formula, space group, case, experiment, theory, remark, result
hexagonal Ta₁₂AlSi₅C₆, #189, -, -, PET-OMAD-S (machine-learned potential), -, volume per atom 13.6 Å3/atom
rhombohedral CrMoSi₃C₅, #160, -, -, SevenNet-l3i5 (machine-learned potential), -, lowest ω_opt(Γ) (< 0 if imaginary) 59.87 cm⁻¹
orthorhombic Ag₅Al, #65, -, -, PBEsol, -, DOS near EF (about ±0.2 eV) 0.290 states/eV per atom
chalcopyrite ZnSnSb₂, -, "under uniaxial strain of +2.4% in the [110] direction, other dimensions fixed", "unstrained ZnSnSb2 (chalcopyrite, I-42d): band gap 0.4 eV (298 K)", HISS, -, theoretical direct band gap 0.692 eV
trigonal RbInBiH, #156, -, -, r²SCAN, -, volume per atom 31.2 Å3/atom
Rb4O8ICl3, Imm2, "+2% uniaxial strain along [010], other dimensions held", -, PBEsol, doubtful, CBM effective mass 0.85 m_0
full-Heusler MnFe₂Si, -, (001)-plane biaxial strain: -1.5%, unstrained MnFe2Si (Fm-3m): saturation moment per atom 0.65 μB (magnetization), LDA+SOC, -, net magnetization 0.75 μB per atom
tetragonal ordered Hf₀.₅Zr₀.₅SnAs, #99, -, -, SevenNet-l3i5 (machine-learned potential), -, volume per atom 21.1 Å3/atom